First-principles data

Crystal & Symmetry & Case & Theory & Remark & Result & observed \\
\hline
Ag2CoSnO4 & C2/m & spins alternating (110) planes & PW91+U & - & largest spin moment on one atom 2.717 μB & - \\
ordered NaCl0.8Br0.2 & R-3m & -1.2% biaxial strain in the (11-20) plane & PET-OMat-S (machine-learned potential) & - & energy relative to the unstrained cell 0.957 meV/atom; mean in-plane stress, positive in tension -0.545 GPa & - \\
delta-WN & P-6m2 & -1% uniaxial strain along [1-100] & r2SCAN meta-GGA & - & volume 10.2 Å³ per atom & unstrained WN (P-6m2): volume 10.23 Å³/atom (diffraction) \\
ordered Cd0.5Hg0.5Te & P-4m2 & at 4 GPa & Stillinger-Weber (force field) & - & lowest optical phonon at the zone centre (negative if imaginary) 63.97 cm⁻¹ & - \\
TiRuO3 & R3c & at 2.5 GPa & DFT-LDA & - & computed smallest direct gap 0.411 eV & - \\
FeNi & Pm-3m & on the lattice of FePd & GGA-PBEsol & - & net magnetic moment 1.86 μB per atom & unstrained Fe0.5Ni0.5 (alloy, Fm-3m): saturation moment per atom 1.56 μB (single crystal, 300 K, disordered, volume magnetization) \\
Sb2Te3 & R-3m & -2% biaxial strain in the (0001) plane & PET-MAD-S 1.6+D3(BJ) (machine-learned potential) & - & volume 32.1 Å³ per atom & unstrained Sb2Te3 (R-3m): volume 31.97 Å³/atom (302 K, diffraction) \\
InAlO3 & R-3c & - & r2SCAN meta-GGA & - & mean electron effective mass 0.31 electron masses & - \\
ZrCd3 & Pm-3m & - & GGA-PBE & without LO-TO splitting & highest zone-center phonon frequency 161 cm⁻¹ & - \\
CaHfH6 & C2/m & - & PET-OMAD-S (machine-learned potential) & - & volume 7.7 Å³ per atom & - \\
Sr2N & R-3m & - & GGA-PBEsol & - & density of states within about 0.2 eV of the Fermi level 0.323 states/eV per atom; mean Fermi velocity 4.671 10⁵ m/s & - \\
Fe3Si & Fm-3m & - & GGA-PBE & - & elastic Debye temperature 537.8 K & Debye temperature 477 K \\